Simulation summary

crystal; space group; case; functional; remark; result; expt.
L21 NbCo2Al; -; [001], [110] shear strain component = +3%; r2SCAN+rVV10; -; "D(E) averaged from about 0.2 eV below to about 0.2 eV above EF 0.212 states/eV per atom; mean magnitude of the group velocity on the Fermi surface 4.515 10⁵ m/s; spin polarisation near the Fermi level 99.96 %; max. atomic spin moment ms 1.184 Bohr magnetons; energy difference ΔE with respect to the unstrained lattice 5.015 meV atom⁻¹; shear stress component 4.129 GPa"; unstrained NbCo2Al (Fm-3m): ordered moment = 0.67 μB (for Co)
1T-HfS2; P-3m1; ε = +1.5% along [11-20], all other strain components zero; rev-vdW-DF2; -; calculated electronic band gap 1.0 eV; unstrained HfS2 (CdI2-type layered hexagonal, P-3m1): band gap = 2.01 eV (single crystal, 300 K, optical absorption)
K2Ag2ThS4; C2/m; -; DFT-PBEsol; -; B0 38 GPa; -
PtRhCuAl3; Pmm2; -; WC; -; D(E) averaged from about 0.2 eV below to about 0.2 eV above EF 0.453 states/eV per atom; -
MgCd2HgTe4; P2/m; -; rVV10; -; calculated electronic band gap 0.0 eV; -
GaBP2; R3m; ε = +3% along [1-100], all other strain components zero; PET-MAD-S 1.6+D3(BJ) (machine-learned potential); -; "energy difference ΔE with respect to the unstrained lattice 8.922 meV atom⁻¹; longitudinal stress in uniaxial tension (+) or compression (−) 5.937 GPa"; -
Fr2AuScBr2Cl4; I4/mmm; -; PET-MAD-S 1.6 (machine-learned potential); -; frequency of the lowest Γ-point optical mode (negative values denote imaginary frequencies) 18.63 cm⁻¹; -
Fe7Al2; P-3m1; +2.4% biaxial strain in the (0001) plane; DFT-PBEsol; -; frequency of the lowest Γ-point optical mode (negative values denote imaginary frequencies) 119.7 cm⁻¹; -
NaAgTe; Cmme; -; DFT-PBEsol; doubtful; frequency of the lowest Γ-point optical mode (negative values denote imaginary frequencies) 11.00 cm⁻¹; -
fluorite-type NiSi2; -; (110) biaxial strain, ε = +2.25%; GFN1-xTB (tight binding); without LO-TO splitting; ω_max(Γ) 206 cm⁻¹; -
NiAs-type AlP; -; under 4 GPa pressure; DFT-PBEsol; -; frequency of the lowest Γ-point optical mode (negative values denote imaginary frequencies) 208.1 cm⁻¹; -
CaAlSbO; P63mc; -; DFT-PBEsol; doubtful; static k value 15; -